YMn2NbO6 (P21/c) / PBE+U / volume: 12.5 Å³/atom
Sc3AlO6 (R3) / MACE-MPA-0 (machine-learned potential) / shear modulus (Hill average): 89.79 GPa / Young's modulus (Hill average): 230.6 GPa / elastic constant C11: 320.7 GPa / elastic constant C12: 142.5 GPa / elastic constant C13: 104.3 GPa / elastic constant C33: 270.0 GPa
ordered AlSe0.75S0.25 (P3m1) / HSE06 / theoretical smallest direct gap: 3.143 eV
TiBiSc2O6 (R32) / r²SCAN / largest spin moment on one atom: 0.423 μB
Li2Au3H6 (C2/m) / optB88-vdW / theoretical band gap: 0.00 eV
ScB5N6 (R32), under 1.5 GPa / LDA (remark: doubtful) / hole mass (harmonic mean over directions): 2.208 m_e
Sc4InAlN6 (C2/m) / PBE / shortest distance from Sc to its first shell of neighbours: 2.182 Å / longest distance from Sc to its first shell of neighbours: 2.323 Å
aluminum antimonide (Pmmn) / PBE / volume: 23.8 Å³/atom [measured: AlSb (F-43m): volume 28.86 Å³/atom (diffraction)]
Si5C3Ge2 (R3m), -1% isotropic strain within the (0001) plane / GFN1-xTB (tight binding) / density of states within about 0.2 eV of the Fermi level: 0.203 states/eV per atom
Ru2NbVN4 (Cm), +1.2% biaxial strain in the (001) plane / PET-OMAD-S (machine-learned potential) / volume: 9.8 Å³/atom
InTe (Fm-3m) / PBE / volume: 31.1 Å³/atom [measured: volume 29.22 Å³/atom (diffraction)]
L21 TiFe2Sn, +0.5% isotropic strain within the (001) plane / PBEsol / theoretical band gap: 0.00 eV
Nb3WO8 (Cmmm), under 6 GPa / r²SCAN / longest distance from W to its first shell of neighbours: 2.022 Å / change in volume: -2.180 %
In2Ga3AlP6 (P3m1) / PBEsol (remark: doubtful) / static dielectric constant: 13.0
HfSnS2Se2, 2D slab / PBE+SOC (remark: doubtful) / work function: 5.81 eV
FeNiB2 (P21/m), -0.75% [100] uniaxial strain / PBEsol / density of states within about 0.2 eV of the Fermi level: 0.394 states/eV per atom / energy relative to the unstrained cell: 0.536 meV/atom / uniaxial stress, positive in tension: -2.637 GPa
ordered W0.5Mo0.5S0.5Se1.5 (P3m1), -1.5% isotropic strain within the (0001) plane / PBE+D3(BJ) / electron effective mass: 0.53 m_e
Pb3ZrTi2O9 (Pm), +1.5% isotropic strain within the (001) plane / PBEsol (remark: doubtful) / hole mass (harmonic mean over directions): 0.542 m_e
SnLa2TiO6 (R-3) / PBE / formation energy: -2.81 eV/atom
MgTe (F-43m) / r²SCAN / theoretical band gap: 3.11 eV [measured: band gap 3.6 eV]
Re2MoO9 (P4/mmm) / RPBE / volume: 13.8 Å³/atom
zirconium tetrachloride (P2/c), -3% [010] uniaxial strain / PBE+D3(BJ) (remark: doubtful) / hole mass (harmonic mean over directions): 1.745 m_e
In2Ga5As7 (R3m), -1% isotropic strain within the (0001) plane / GFN1-xTB (tight binding) / energy relative to the unstrained cell: 1.692 meV/atom / mean in-plane stress, positive in tension: -1.128 GPa
VS2, sheet, -2.4% biaxial strain in its plane / r²SCAN / spin polarisation near the Fermi level: -11.90 %
ordered MgS0.5Se0.5 (P4/mmm), [110] axis strained by +1.5%, remaining dimensions unchanged / PBE / hole mass (harmonic mean over directions): 0.396 m_e / energy relative to the unstrained cell: 1.754 meV/atom / uniaxial stress, positive in tension: 1.800 GPa
niobium monocarbide (F-43m) / PBE / density of states within about 0.2 eV of the Fermi level: 0.503 states/eV per atom / mean Fermi velocity: 5.275 10⁵ m/s
ordered Ta0.5Nb0.5Co2 (R-3m) / PET-OMat-S (machine-learned potential) / lowest optical phonon at the zone centre (negative if imaginary): 10.65 cm⁻¹
Mn2GaAl2Ge (P4mm), -1.6% isotropic strain within the (001) plane / MACE-MPA-0 (machine-learned potential) / volume: 14.6 Å³/atom
HfGeZr2S8 (C222) / PET-MAD-S 1.6 (machine-learned potential) (remark: without LO-TO splitting) / highest zone-center phonon: 426 cm-1
Ga4SnO8 (C2/m) / PBE / hole mass (harmonic mean over directions): 2.960 m_e
Ti2Pd2AlP (R3m) / PET-OMat-S (machine-learned potential) / elastic constant C44: 43.11 GPa
ZnSnO2 (P4mm) / MACE-MPA-0+D3(BJ) (machine-learned potential) (remark: doubtful: the cell is unstable against strain in DFT) / elastic constant C11: 101.2 GPa / elastic constant C12: 63.91 GPa / elastic constant C13: 6.49 GPa / elastic constant C33: 17.64 GPa / elastic constant C44: -1.98 GPa